Simulation summary

Q: What does DFT-LDA give for a (101) slab of CaTaGe (space group P4/nmm) (d<sub>slab</sub> = 7.2 Å) (remark: doubtful: it includes the strain energy of another functional's geometry)?
A: The surface energy is 1.8 J/m2.

Q: What does HISS give for BaOsF<sub>6</sub> (space group R-3) (remark: doubtful)?
A: The mean electron mass is 8.51 m_e.

Q: What does PET-OMat-S+D3(BJ) (machine-learned potential) give for neutral In<sub>As</sub> (next to 4 Al) in InGa<sub>2</sub>Al<sub>3</sub>As<sub>6</sub> (space group Pmm2) (relative to the pure elements, supercell of 24 atoms)?
A: The defect formation energy is 3.2 eV.

Task: estimate the r2SCAN meta-GGA result for a (010) slab of MgIn<sub>3</sub>Sn<sub>2</sub> (space group Cmmm) (d<sub>slab</sub> = 14.3 Å) (remark: doubtful).
Answer: density of states within about 0.2 eV of the Fermi level 0.479 states/eV per atom

In the lab, bulk MoTe2 (P63/mmc) shows a smallest direct gap of 1.06 eV (spectroscopic ellipsometry).
Task: estimate the HISS result for a 2D slab of molybdenum ditelluride (space group P-6m2) (4 layers thick).
Answer: calculated smallest direct gap 1.451 eV

Task: estimate the HSE06 hybrid DFT result for K2Cu4Nb2TeSe7 (space group Cm) (far pair).
Answer: calculated widest gap near the Fermi level 2.220 eV, calculated gap between filled and empty levels 2.220 eV and interaction energy of the pair (negative for attraction) -0.007 eV

Q: What does GGA-PBEsol give for ordered Mg<sub>0.25</sub>Cd<sub>0.75</sub>Te<sub>0.75</sub>Se<sub>0.25</sub> (space group R3m)?
A: The hole mass (harmonic mean over directions) is 0.219 m_e, the shear modulus (Hill average) is 13.79 GPa, the Young's modulus (Hill average) is 37.31 GPa, the highest zone-centre vibration of the computed cell is 267.9 cm⁻¹, the energy of mixing from MgCd3Te4 and MgCd3Se4 in the P-43m structure is 9.655 meV/atom and the Poisson's ratio (Hill average) is 0.352.

Q: What does HLE16 give for the (11-20) surface of PbRuTeO6 (space group P312) (7.9 Å film)?
A: The largest spin moment on one atom is 1.713 μB.

Task: estimate the GGA-PBEsol result for neutral V<sub>Se</sub> (site 2 of 2) in La<sub>5</sub>AlSe<sub>8</sub> (space group I-4) (28 atoms/cell).
Answer: calculated widest gap near the Fermi level 0.365 eV and calculated gap between filled and empty levels 0.000 eV

Task: estimate the GGA-PBEsol result for TaW<sub>6</sub> (space group I4/mmm).
Answer: elastic constant C33 507.9 GPa, elastic constant C44 135.1 GPa, Poisson's ratio (Hill average) 0.297, longitudinal speed of sound in a polycrystal 5.091 km/s, transverse speed of sound in a polycrystal 2.736 km/s and elastic Debye temperature 361.5 K

Task: estimate the MACE-MPA-0 (machine-learned potential) result for MnFe<sub>2</sub>Pt<sub>8</sub> (space group C2/m).
Answer: shear modulus (Hill average) 81.77 GPa, Young's modulus (Hill average) 218.2 GPa, Poisson's ratio (Hill average) 0.334, longitudinal speed of sound in a polycrystal 4.343 km/s, transverse speed of sound in a polycrystal 2.167 km/s and elastic Debye temperature 293.7 K

Q: What does r2SCAN+SOC give for YPt<sub>4</sub>Ge (space group Pmma)?
A: The density of states within about 0.4 eV of the Fermi level is 0.338 states/eV per atom.